- CdAlSbSe in R3m, on the lattice of CdAlSbS: WC calculated E_g 0.57 eV
- In5GaP5Sb in Pmm2, No. 25: PBE0-1/3 calculated E_g 1.89 eV
- 2H graphite (carbon), P63/mmc symmetry prior to optimization: LDA calculated E_g 0.00 eV; vs experiment: band gap = 0.0 eV (graphite, 0 K)
- ZnCdS2 in P-4m2: DD-r2SCANH calculated E_g 3.05 eV
- MoRu3 in Pm-3m, No. 221: HSE06 calculated E_g 0.00 eV
- GaAl2N2P in P3m1, No. 156, uniaxial [11-20] strain of -0.75%: HSE06 calculated E_g 0.00 eV
- RbBaF3 in R3c, No. 161: TASK calculated E_g 9.28 eV
- LaInF6 in R-3: HSE06 calculated E_g 8.12 eV
- spinel tin nitride: HSE06 calculated E_g 1.64 eV; vs experiment: band gap = 1.55 eV (γ, spinel)
- Na2PdC2 in P-3m1, No. 164, uniaxial strain ∥ [0001]: -3.6%, transverse dimensions constant: HSE12s calculated E_g 1.49 eV; vs experiment: unstrained Na2PdC2 (P-3m1): smallest direct gap = 2.09 eV (powder, diffuse reflectance)
- LiFePb2O6 in R3, No. 146: HSE06 (remark: doubtful) calculated E_g 1.52 eV
- Mg6ZrTe8 in Fm-3m: GW (G₀W₀@HSE06) calculated E_g 1.23 eV
- calcium magnesium nitride (CaMg2N2) in P-3m1, No. 164, uniaxial strain ∥ [0001]: -2.25%, transverse dimensions constant: r²SCAN calculated E_g 2.89 eV; vs experiment: unstrained CaMg2N2 (trigonal P-3m1): band gap = 3.2 eV (powder, 300 K, diffuse reflectance)
- AuPdSn in Pmn2_1, No. 31, fixed AuInSn cell: r²SCAN calculated E_g 0.00 eV
- Ag2LiAsTeSe3 in P1, No. 1: HISS+SOC calculated E_g 1.56 eV
- MgPSe in Pmn21: PBEsol calculated E_g 0.00 eV